Simulation summary

compound & symmetry & system & functional & remark & result & experimental value \\
\hline
hexagonal Mo$_4$AlGeC$_2$ & No. 187 & in the Nb$_4$AlGeC$_2$ lattice & PET-OMat-S (machine-learned potential) & - & C$_{44}$ 59.04 GPa; Hill-averaged Poisson ratio 0.295; isotropic aggregate V$_P$ 5.023 km/s; speed of sound (shear waves, polycrystal) 2.711 km/s; θ$_D$ from the mean sound velocity 367.6 K & - \\
trigonal TiMoSi$_2$C$_4$ & No. 156 & - & MACE-MPA-0 (machine-learned potential) & - & C$_{44}$ 69.28 GPa; Hill-averaged Poisson ratio 0.305; isotropic aggregate V$_P$ 7.943 km/s; speed of sound (shear waves, polycrystal) 4.210 km/s; θ$_D$ from the mean sound velocity 617.8 K & - \\
rhombohedral indium(III) antimonide & No. 160 & in the BiSb lattice & PET-MAD-S 1.6 (machine-learned potential) & - & C$_{44}$ 9.25 GPa; Hill-averaged Poisson ratio 0.279; isotropic aggregate V$_P$ 2.339 km/s; speed of sound (shear waves, polycrystal) 1.295 km/s; θ$_D$ from the mean sound velocity 132.1 K & unstrained InSb (F-43m): Poisson's ratio = 0.298 (isotropic average of measured elastic constants), longitudinal speed of sound = 3.4 km/s, transverse speed of sound = 1.91 km/s (293 K); unstrained InSb (sphalerite, F-43m): Debye temperature = 204 K (300 K) \\
rhombohedral In$_7$As$_3$Sb$_4$ & No. 146 & - & PET-MAD-S 1.6 (machine-learned potential) & - & C$_{44}$ 19.03 GPa; Hill-averaged Poisson ratio 0.304; Vickers hardness predicted by an empirical model 3.287 GPa; isotropic aggregate V$_P$ 3.705 km/s; speed of sound (shear waves, polycrystal) 1.968 km/s; θ$_D$ from the mean sound velocity 206.3 K & - \\
Z phase (NbCrN) & - & - & MACE-MPA-0 (machine-learned potential) & - & C$_{44}$ 94.13 GPa; Hill-averaged Poisson ratio 0.315; isotropic aggregate V$_P$ 7.360 km/s; speed of sound (shear waves, polycrystal) 3.827 km/s; θ$_D$ from the mean sound velocity 567.8 K & - \\
trigonal CdPbTeO$_6$ & No. 149 & - & PET-OMat-S (machine-learned potential) & - & C$_{44}$ 42.60 GPa; Hill-averaged Poisson ratio 0.296; isotropic aggregate V$_P$ 4.584 km/s; speed of sound (shear waves, polycrystal) 2.467 km/s; θ$_D$ from the mean sound velocity 342.7 K & - \\
CuVAl & I4mm & - & MACE-MPA-0 (machine-learned potential) & - & C$_{44}$ 116.4 GPa; Hill-averaged Poisson ratio 0.336; isotropic aggregate V$_P$ 6.071 km/s; speed of sound (shear waves, polycrystal) 3.018 km/s; θ$_D$ from the mean sound velocity 428.9 K & - \\
rhombohedral Ru$_3$Ni$_2$Co$_2$ & No. 166 & - & MACE-MPA-0 (machine-learned potential) & - & C$_{44}$ 113.4 GPa; Hill-averaged Poisson ratio 0.270; isotropic aggregate V$_P$ 6.261 km/s; speed of sound (shear waves, polycrystal) 3.517 km/s; θ$_D$ from the mean sound velocity 502.7 K & - \\
rhombohedral Ag$_4$In & No. 166 & - & MACE-MPA-0 (machine-learned potential) & - & C$_{44}$ 15.02 GPa; Hill-averaged Poisson ratio 0.393; isotropic aggregate V$_P$ 3.064 km/s; speed of sound (shear waves, polycrystal) 1.288 km/s; θ$_D$ from the mean sound velocity 161.4 K & - \\
Ti4CrFe3 & P4/mmm & - & PET-OMat-S (machine-learned potential) & - & C$_{44}$ 69.35 GPa; Hill-averaged Poisson ratio 0.283; isotropic aggregate V$_P$ 6.470 km/s; speed of sound (shear waves, polycrystal) 3.559 km/s; θ$_D$ from the mean sound velocity 499.4 K & - \\
tetragonal ScIn$_2$AlN$_4$ & No. 139 & - & MACE-MPA-0 (machine-learned potential) & - & C$_{44}$ 138.6 GPa; Hill-averaged Poisson ratio 0.267; isotropic aggregate V$_P$ 7.357 km/s; speed of sound (shear waves, polycrystal) 4.149 km/s; θ$_D$ from the mean sound velocity 606.5 K & - \\
tetragonal YPd$_2$Sn$_2$ & No. 129 & - & PET-OMat-S (machine-learned potential) & - & C$_{44}$ 19.31 GPa; Hill-averaged Poisson ratio 0.417; isotropic aggregate V$_P$ 3.756 km/s; speed of sound (shear waves, polycrystal) 1.414 km/s; θ$_D$ from the mean sound velocity 170.4 K & - \\
trigonal Sr$_3$Ga$_3$Ge$_2$NbO$_{14}$ & No. 150 & - & MACE-MPA-0 (machine-learned potential) & - & C$_{44}$ 43.24 GPa; Hill-averaged Poisson ratio 0.299; isotropic aggregate V$_P$ 5.402 km/s; speed of sound (shear waves, polycrystal) 2.891 km/s; θ$_D$ from the mean sound velocity 397.6 K & - \\
tetragonal Cd$_4$Ag$_5$ & No. 139 & - & SevenNet-0 (machine-learned potential) & - & C$_{44}$ 14.95 GPa; Hill-averaged Poisson ratio 0.415; isotropic aggregate V$_P$ 3.105 km/s; speed of sound (shear waves, polycrystal) 1.183 km/s; θ$_D$ from the mean sound velocity 148.5 K & - \\
tetragonal Pb$_2$Cd$_2$S$_3$Se & No. 123 & - & MACE-MPA-0 (machine-learned potential) & - & C$_{44}$ 19.00 GPa; Hill-averaged Poisson ratio 0.296; isotropic aggregate V$_P$ 3.521 km/s; speed of sound (shear waves, polycrystal) 1.896 km/s; θ$_D$ from the mean sound velocity 215.7 K & - \\
tetragonal SrCdW$_2$O$_8$ & No. 82 & - & PET-MAD-S 1.6 (machine-learned potential) & - & C$_{44}$ 20.86 GPa; Hill-averaged Poisson ratio 0.361; isotropic aggregate V$_P$ 4.218 km/s; speed of sound (shear waves, polycrystal) 1.969 km/s; θ$_D$ from the mean sound velocity 277.2 K & - \\
HgCu4S5 & I-4 & - & SevenNet-0 (machine-learned potential) & - & C$_{44}$ 18.91 GPa; Hill-averaged Poisson ratio 0.423; isotropic aggregate V$_P$ 4.183 km/s; speed of sound (shear waves, polycrystal) 1.529 km/s; θ$_D$ from the mean sound velocity 193.1 K & - \\
rhombohedral Y$_6$FeO$_{12}$ & No. 148 & - & MACE-MPA-0 (machine-learned potential) & - & C$_{44}$ 37.25 GPa; Hill-averaged Poisson ratio 0.350; isotropic aggregate V$_P$ 6.142 km/s; speed of sound (shear waves, polycrystal) 2.948 km/s; θ$_D$ from the mean sound velocity 412.8 K & - \\
tetragonal FePd$_6$Pt & No. 123 & - & PET-OMat-S (machine-learned potential) & - & C$_{44}$ 83.25 GPa; Hill-averaged Poisson ratio 0.315; isotropic aggregate V$_P$ 4.194 km/s; speed of sound (shear waves, polycrystal) 2.179 km/s; θ$_D$ from the mean sound velocity 294.6 K & - \\
tetragonal ScCu$_2$O$_4$ & No. 88 & - & SevenNet-l3i5 (machine-learned potential) & - & C$_{44}$ 42.99 GPa; Hill-averaged Poisson ratio 0.373; isotropic aggregate V$_P$ 6.608 km/s; speed of sound (shear waves, polycrystal) 2.975 km/s; θ$_D$ from the mean sound velocity 461.0 K & - \\
hexagonal SrPdTl & No. 189 & - & r²SCAN & - & C$_{44}$ 30.80 GPa; Hill-averaged Poisson ratio 0.321; isotropic aggregate V$_P$ 3.116 km/s; speed of sound (shear waves, polycrystal) 1.599 km/s; θ$_D$ from the mean sound velocity 181.3 K & - \\
SnSi4 & I41/amd & - & PET-MAD-S 1.6 (machine-learned potential) & - & C$_{44}$ 53.37 GPa; Hill-averaged Poisson ratio 0.260; Vickers hardness predicted by an empirical model 6.492 GPa; isotropic aggregate V$_P$ 6.271 km/s; speed of sound (shear waves, polycrystal) 3.574 km/s; θ$_D$ from the mean sound velocity 417.1 K & - \\
tetragonal ScHfAs & No. 129 & - & PET-OMAD-S (machine-learned potential) & - & C$_{44}$ 50.88 GPa; Hill-averaged Poisson ratio 0.300; isotropic aggregate V$_P$ 4.352 km/s; speed of sound (shear waves, polycrystal) 2.326 km/s; θ$_D$ from the mean sound velocity 287.8 K & - \\
tetragonal AgCu$_2$GaTe$_4$ & No. 121 & - & SevenNet-0 (machine-learned potential) & - & C$_{44}$ 9.83 GPa; Hill-averaged Poisson ratio 0.427; isotropic aggregate V$_P$ 3.065 km/s; speed of sound (shear waves, polycrystal) 1.094 km/s; θ$_D$ from the mean sound velocity 121.2 K & - \\
Mn3Co4Ge & P4/mmm & - & SevenNet-l3i5 (machine-learned potential) & doubtful: it relaxed to a cell whose proportions differ from the given one's by over 8% & C$_{44}$ 145.9 GPa; Hill-averaged Poisson ratio 0.313; isotropic aggregate V$_P$ 5.183 km/s; speed of sound (shear waves, polycrystal) 2.703 km/s; θ$_D$ from the mean sound velocity 397.4 K & - \\
Zr2PbB & R-3m & - & MACE-MPA-0 (machine-learned potential) & - & C$_{44}$ 16.77 GPa; Hill-averaged Poisson ratio 0.339; isotropic aggregate V$_P$ 3.839 km/s; speed of sound (shear waves, polycrystal) 1.897 km/s; θ$_D$ from the mean sound velocity 233.2 K & - \\
Pd4Ag2ZnCd & P4/mmm & - & PET-MAD-S 1.6 (machine-learned potential) & - & C$_{44}$ 70.60 GPa; Hill-averaged Poisson ratio 0.379; isotropic aggregate V$_P$ 3.959 km/s; speed of sound (shear waves, polycrystal) 1.747 km/s; θ$_D$ from the mean sound velocity 233.8 K & - \\
Mg4CdSe2Te3 & R3m & - & PET-OMat-S (machine-learned potential) & - & C$_{44}$ 10.73 GPa; Hill-averaged Poisson ratio 0.344; isotropic aggregate V$_P$ 3.741 km/s; speed of sound (shear waves, polycrystal) 1.822 km/s; θ$_D$ from the mean sound velocity 192.1 K & - \\
CaTaNO2 & P4mm, No. 99 & - & SevenNet-l3i5 (machine-learned potential) & - & C$_{44}$ 37.57 GPa; Hill-averaged Poisson ratio 0.310; isotropic aggregate V$_P$ 4.950 km/s; speed of sound (shear waves, polycrystal) 2.597 km/s; θ$_D$ from the mean sound velocity 362.7 K & - \\
MgAg2SnSe4 & I-42m & - & PET-OMAD-S (machine-learned potential) & - & C$_{44}$ 21.22 GPa; Hill-averaged Poisson ratio 0.371; isotropic aggregate V$_P$ 3.615 km/s; speed of sound (shear waves, polycrystal) 1.639 km/s; θ$_D$ from the mean sound velocity 184.1 K & - \\
tetragonal silicon & No. 96 & - & Tersoff (force field) & - & C$_{44}$ 33.16 GPa; Hill-averaged Poisson ratio 0.257; Vickers hardness predicted by an empirical model 4.680 GPa; isotropic aggregate V$_P$ 6.235 km/s; speed of sound (shear waves, polycrystal) 3.566 km/s; θ$_D$ from the mean sound velocity 441.1 K & Si (Fd-3m): microindentation hardness = 11.27 GPa, longitudinal speed of sound = 9.04 km/s, transverse speed of sound = 5420 m/s, or 5.42 km/s (average value); Si (phase not stated): Poisson's ratio = 0.22 (isotropic average), Debye temperature = 645 K (low-temperature value) \\
tetragonal CrNi$_6$Si & No. 123 & - & MACE-MPA-0 (machine-learned potential) & - & C$_{44}$ 128.3 GPa; Hill-averaged Poisson ratio 0.290; isotropic aggregate V$_P$ 6.358 km/s; speed of sound (shear waves, polycrystal) 3.457 km/s; θ$_D$ from the mean sound velocity 516.5 K & - \\